First-principles data

According to DFT-HSE06, Sb2Te3 [Fdd2] has a calculated max. energy gap near E_F of 0.469 eV and a calculated energy gap between occupied and unoccupied states of 0.469 eV. When Sb2Te3 (phase not stated) is measured, the band gap is 0.3 eV (thermal gap, slowly crystallized samples; zero gap also reported).

According to r²SCAN+D3(BJ)-ATM, Te substituting for Br (site 1 of 3) in NaGaBr4 [Pnma] (1 in 16) has a calculated max. energy gap near E_F of 1.790 eV and a calculated energy gap between occupied and unoccupied states of 0.681 eV.

At the DFT-HSE06 level, a neutral molybdenum vacancy in a sheet of CoTeMoO₆ (supercell size: 36 atoms) (remark: not the ground state) shows a calculated max. energy gap near E_F of 2.964 eV, a calculated energy gap between occupied and unoccupied states of 2.964 eV, a total spin magnetic moment of the cell of 14 μB and a highest spin magnetic moment among all atomic sites of 2.720 μB.

According to DFT-HSE06, Mg₃Cd₂HgS₆ [P3m1, #156] has a calculated max. energy gap near E_F of 2.067 eV and a calculated energy gap between occupied and unoccupied states of 2.067 eV.

At the HSE06+D3(BJ) level, ordered GeS₁.₅Se₀.₅ [Cm, #8] shows a calculated max. energy gap near E_F of 2.546 eV and a calculated energy gap between occupied and unoccupied states of 2.546 eV.

According to DFT-HSE06, a neutral yttrium vacancy in Y₂Sc₄InN₇ [R-3m, #166] (supercell size: 42 atoms) (remark: doubtful: the moment doesn't fit the electron count, so bands are partly filled on this k-mesh) has a calculated max. energy gap near E_F of 0.817 eV, a calculated energy gap between occupied and unoccupied states of 0.000 eV, a total spin magnetic moment of the cell of 2 μB and a highest spin magnetic moment among all atomic sites of 0.543 μB.

According to DFT-HSE06, the neutral oxygen interstitial in MgZn₂S₃ [Cmc2₁, #36] (supercell size: 48 atoms) has a calculated max. energy gap near E_F of 3.809 eV and a calculated energy gap between occupied and unoccupied states of 3.809 eV.

At the DFT-PBEsol level, chalcopyrite AgAlTe₂ shows a calculated max. energy gap near E_F of 1.104 eV and a calculated energy gap between occupied and unoccupied states of 1.104 eV. When it is measured, the band gap is 2.2 eV (chalcopyrite).

According to DSH, MgGeN2 [I-42d] has a calculated max. energy gap near E_F of 4.626 eV and a calculated energy gap between occupied and unoccupied states of 4.626 eV. As measured, MgGeN2 (Pna21) has a band gap of 4.28 eV (film, optical transmittance).

At the r²SCAN0 level, a neutral potassium vacancy in K₃AuSe₂ [R-3c, #167] (supercell size: 24 atoms) (remark: doubtful: the run may have ended in a false, metastable or unconverged electronic or spin state) shows a calculated max. energy gap near E_F of 3.219 eV, a calculated energy gap between occupied and unoccupied states of 0.000 eV and a highest spin magnetic moment among all atomic sites of 0.158 μB.

At the r²SCAN+D3(BJ) level, Ga4TeSe3 [P63mc] shows a calculated max. energy gap near E_F of 1.048 eV and a calculated energy gap between occupied and unoccupied states of 1.048 eV.

According to DFT-HSE06, a neutral phosphorus vacancy (site 1 of 4) in InGa₅P₆ [Pmm2, #25] (supercell size: 24 atoms) (remark: doubtful) has a calculated max. energy gap near E_F of 0.595 eV, a total spin magnetic moment of the cell of 0.500 μB and a highest spin magnetic moment among all atomic sites of 0.090 μB.

At the PBEsol+U level, a tin-on-chromium substitution in MnZnCr₄S₈ [I-4m2, #119] (substituted fraction x = 1/8) (remark: doubtful: the moment doesn't fit the electron count, so bands are partly filled on this k-mesh) shows a calculated max. energy gap near E_F of 0.606 eV and a calculated energy gap between occupied and unoccupied states of 0.000 eV.

According to DFT-HSE06, Mo substituting for Ta in Y2TaNbO8 [Cm] (1 in 4) has a calculated max. energy gap near E_F of 2.197 eV, a calculated energy gap between occupied and unoccupied states of 2.066 eV and a total spin magnetic moment of the cell of 1 μB.

According to DFT-HSE06, a neutral magnesium vacancy (site 3 of 3) in Mg₃CdZn₃O₇ [Cm, #8] (supercell size: 28 atoms) has a calculated max. energy gap near E_F of 0.965 eV, a calculated energy gap between occupied and unoccupied states of 0.367 eV, a total spin magnetic moment of the cell of 2 μB and a highest spin magnetic moment among all atomic sites of 0.495 μB.

At the DD-r²SCANH+SOC level, neutral antimony on the phosphorus site in ordered AlP₀.₂₅Sb₀.₇₅ [R3m, #160] (supercell size: 32 atoms) shows a calculated max. energy gap near E_F of 0.945 eV and a calculated energy gap between occupied and unoccupied states of 0.945 eV.

At the rev-vdW-DF2 level, neutral selenium on the tungsten site (next to 2 S and 4 Se) in ordered W₀.₄Mo₀.₆S₀.₈Se₁.₂ [Cm, #8] (supercell size: 30 atoms) shows a calculated max. energy gap near E_F of 0.339 eV and a calculated energy gap between occupied and unoccupied states of 0.118 eV.

According to DFT-HSE06, tetragonal SrHfO₃ [I4/mcm, #140] has a calculated max. energy gap near E_F of 5.644 eV and a calculated energy gap between occupied and unoccupied states of 5.644 eV. As measured, SrHfO3 (cubic perovskite, Pm-3m) has a band gap of 6.1 eV.

According to DFT-HSE06, an indium-on-tin substitution in Sn₂OFBr [C2/m, #12] (substituted fraction x = 1/12) (remark: doubtful: this method may have relaxed the cell to another structure than the given one) has a calculated max. energy gap near E_F of 1.389 eV and a calculated energy gap between occupied and unoccupied states of 1.389 eV.

At the mBEEF level, an aluminum-on-germanium substitution (site 5 of 8) in ordered GeS₀.₃₇₅Se₀.₅Te₀.₁₂₅ [Pm, #6] (substituted fraction x = 1/16) shows a calculated max. energy gap near E_F of 0.560 eV and a calculated energy gap between occupied and unoccupied states of 0.000 eV.

At the DD-r²SCANH level, a neutral Sc-on-Y antisite (site 2 of 2) in YScInN3 [C2] (48-atom cell) shows a calculated max. energy gap near E_F of 2.728 eV and a calculated energy gap between occupied and unoccupied states of 2.728 eV.

At the TPSSh level, a tin-on-titanium substitution in geikielite (MgTiO₃) [R-3, #148] (substituted fraction x = 1/8) shows a calculated max. energy gap near E_F of 4.720 eV and a calculated energy gap between occupied and unoccupied states of 4.720 eV. Measurements on undoped MgTiO3 (geikielite, R-3) find a band gap of 3.7 eV.

At the DFT-HSE06 level, Ga4P3As [Pm] shows a calculated max. energy gap near E_F of 2.134 eV and a calculated energy gap between occupied and unoccupied states of 2.134 eV. In experiments on GaP0.75As0.25 (alloy, F-43m), the band gap is 2.12 eV (300 K, indirect, single-crystal epitaxial film, optical measurement).

At the DFT-HSE06 level, a neutral tellurium vacancy (site 1 of 3) in Cd₆STe₅ [C222, #21] (supercell size: 24 atoms) shows a calculated max. energy gap near E_F of 1.637 eV and a calculated energy gap between occupied and unoccupied states of 1.637 eV.

According to DD-RSH-CAM, ordered Mg₀.₂₅Cd₀.₇₅Se [P3m1, #156] has a calculated max. energy gap near E_F of 2.426 eV and a calculated energy gap between occupied and unoccupied states of 2.426 eV.

According to GW (G₀W₀@PBEsol), a cesium-on-sodium substitution (site 2 of 2) in Na₂SrSnI₆ [R3, #146] (substituted fraction x = 1/6) has a calculated max. energy gap near E_F of 4.169 eV and a calculated energy gap between occupied and unoccupied states of 4.169 eV.

According to DFT-HSE06, a germanium-on-aluminum substitution in Ca₃Al₃Si₂TaO₁₄ [P321, #150] (substituted fraction x = 1/9) has a calculated max. energy gap near E_F of 3.877 eV, a calculated energy gap between occupied and unoccupied states of 1.575 eV, a total spin magnetic moment of the cell of 1 μB and a highest spin magnetic moment among all atomic sites of 0.201 μB.

According to DFT-PBEsol, a neutral zinc vacancy (site 5 of 5) in CdZn₅S₄Te₂ [P3m1, #156] (supercell size: 36 atoms) has a calculated max. energy gap near E_F of 0.822 eV and a calculated energy gap between occupied and unoccupied states of 0.000 eV.

At the DD-RSH-CAM level, In₆TeO₁₂ [R-3, #148] shows a calculated max. energy gap near E_F of 3.759 eV and a calculated energy gap between occupied and unoccupied states of 3.759 eV.

According to r²SCANh, ordered TiPtGe₀.₂₅Si₀.₇₅ [R3m, #160] has a calculated max. energy gap near E_F of 1.648 eV and a calculated energy gap between occupied and unoccupied states of 1.648 eV.

At the LC-ωPBE level, a neutral Te vacancy (site 2 of 4) in Cd2Hg5Te7 [I-4m2] (28-atom cell) shows a calculated max. energy gap near E_F of 4.753 eV and a calculated energy gap between occupied and unoccupied states of 4.753 eV.

According to DFT-HSE06, a selenium-on-sulfur substitution (site 1 of 2) in BaCu₂SnS₄ [P3₁21, #152] (substituted fraction x = 1/12) has a calculated max. energy gap near E_F of 1.618 eV and a calculated energy gap between occupied and unoccupied states of 1.618 eV. In experiments on undoped BaCu2SnS4 (P3121), the band gap is 1.96 eV (powder, 295 K, diffuse reflectance).